Crystal & Symmetry & System & Theory & Remark & Result & experiment \\
\hline
ZnSr2O2Cl2 & No. 139 & - & r²SCAN+rVV10 & - & bulk modulus 71 GPa & - \\
TiFe2Ba3O9 & No. 156 & - & r2SCAN meta-GGA & the magnetic order is undecided & net magnetic moment 0.53 μB per atom & - \\
silicon diarsenide (SiAs2) & No. 164 & - & r²SCAN+rVV10 & - & formation energy 0.08 eV per atom & SiAs2 (Pbam): formation enthalpy -11.1 kJ/mol (298 K, direct synthesis drop calorimetry) \\
sodium vanadium trioxide (NaVO3) & No. 99 & - & r2SCAN meta-GGA & - & density 3.49 g/cm³; energy above competing phases 76 meV/atom; cohesive energy 5.28 eV/atom & NaVO3 (β, metamunirite, Pnma): density 2.92 g/cm³ (calculated from unit cell, X-ray) \\
RbTiF5 & Imma & - & r²SCAN+U & - & volume 16.5 Å³ per atom & - \\
Pd2MnLiO4 & No. 66 & transition: Néel & r²SCAN+U linear response & - & mean-field Néel temperature by linear response 127 K; Curie-Weiss temperature by linear response -162 K; magnon bandwidth by linear response 19 meV; magnon speed by linear response 15.5 km/s & - \\
UBaRa2O6 & No. 14 & - & r2SCAN meta-GGA & - & density 7.97 g/cm³; energy above competing phases -15 meV/atom; cohesive energy 5.97 eV/atom & - \\
Ni2YLaP2 & No. 164 & - & r2SCAN meta-GGA & - & density 6.29 g/cm³; energy above competing phases 3 meV/atom; cohesive energy 5.32 eV/atom; states at Fermi level 0.44 per eV per atom & - \\
MgBi & R-3m & - & r²SCAN+rVV10 & - & net magnetic moment 0.00 μB per atom & - \\
AgVF7 & Cmcm & - & r²SCAN+U & - & net magnetic moment 0.00 μB per atom & - \\
Zr3Zn & Pm-3m & (111) surface & r2SCAN meta-GGA & - & surface energy 1.70 J/m² & - \\
Au2MgGd & No. 225 & - & PBE, from the elastic constants & - & longitudinal sound speed of a polycrystal 2.89 km/s; shear sound speed of a polycrystal 0.99 km/s; Debye temperature from the elastic constants 118 K & - \\
CeThAsP & I41md & - & r2SCAN meta-GGA & the magnetic order is undecided & largest atomic moment 0.95 μB; magnetisation 0.06 T; size of the spin polarisation at Fermi level 11 %; lead of parallel spins over the best other order -1 meV per magnetic atom & - \\
MgZn2-type Tc2Zr & - & - & r2SCAN meta-GGA & - & volume 17.0 Å³ per atom & volume 17.01 Å³/atom (diffraction) \\
zinc-blende CdTe & F-43m & - & the RPA on the volume (on PBEsol's orbitals) & - & volume by the RPA 34.05 Å³ per atom & volume 34.01 Å³/atom (diffraction) \\
ZnMg2P2 & No. 164 & - & HSE06 hybrid DFT & - & calculated least direct gap 2.41 eV & - \\